Simulation summary

According to MACE-MPA-0 (machine-learned potential), copper indium aluminum oxide (Cu₃In₂AlO₆) (C2/m) has an atomic volume of 13.0 Å3/atom. At the GGA-PBEsol level, the Mo-Pt compound MoPt₂ (Immm) shows an atomic volume of 14.9 Å3/atom. In experiments on MoPt2 (Immm), the volume is 14.77 Å³/atom (diffraction). According to rev-vdW-DF2, SnGe₇Se₅Te₃ (Pm) has an atomic volume of 25.8 Å3/atom. According to PBE+D3(BJ), beryllium cadmium oxide (Be₅CdO₆) (Cm) has an atomic volume of 8.2 Å3/atom. According to GGA-PBEsol, Mg2SnSiO6 (R3) has an atomic volume of 10.0 Å3/atom. According to DFT-LDA, Au2Cu (P-3m1) has an atomic volume of 15.0 Å3/atom. According to PET-OMat-S (machine-learned potential), lautite (CuAsS) has an atomic volume of 19.7 Å3/atom. Experiment gives it a volume of 19.35 Å³/atom (298 K, diffraction). According to EAM (force field), TaMo (Pm-3m) has an atomic volume of 16.7 Å3/atom. According to PBEsol+D3, CuAu-type InGaAs₂ has an atomic volume of 25.0 Å3/atom. At the PET-OMat-S (machine-learned potential) level, AuInSeTe (R3m) shows an atomic volume of 32.1 Å3/atom. At the GGA-PBE level, the W-Ta compound W₆Ta (P-1) shows an atomic volume of 16.4 Å3/atom. At the DFT-LDA level, the Al-Ru compound Al₂Ru (Fm-3m) shows an atomic volume of 16.0 Å3/atom. According to GGA-PBE, β-CoAl has an atomic volume of 11.6 Å3/atom. At the r²SCAN level, wolframite InTaO4 (P2/c) shows an atomic volume of 12.1 Å3/atom. When it is measured, the volume is 11.98 Å³/atom (diffraction). According to SevenNet-l3i5 (machine-learned potential), barium calcium niobium oxide (BaCaNb₂O₆) (P4mm) has an atomic volume of 13.9 Å3/atom. At the r²SCAN level, half-Heusler TiCoSb shows an atomic volume of 16.7 Å3/atom. At the r²SCAN level, the Pd-Pt-Cu compound PdPtCu₆ (Fm-3m) shows an atomic volume of 12.4 Å3/atom. At the GGA-PBEsol level, Cd₂TeS (P-4m2) shows an atomic volume of 29.2 Å3/atom. According to PET-OMAD-S (machine-learned potential), SnPb2SiGe4 (I-4) has an atomic volume of 27.9 Å3/atom. At the MACE-MPA-0 (machine-learned potential) level, barium calcium ruthenium oxide (BaCaRu₂O₆) (Fm-3m) shows an atomic volume of 12.8 Å3/atom. At the GGA-PBEsol level, magnesium cadmium mercury oxide (MgCdHgO₃) (Cm) shows an atomic volume of 15.0 Å3/atom. According to PBE+D3(BJ), magnesium tin oxide (MgSn₅O₆) (Pm) has an atomic volume of 17.5 Å3/atom. According to DFT-LDA, gallium bismuth antimonide (Ga₄BiSb₃) (I4mm) has an atomic volume of 24.6 Å3/atom. According to GGA-PBEsol, CsCNO (Pnma) has an atomic volume of 23.5 Å3/atom.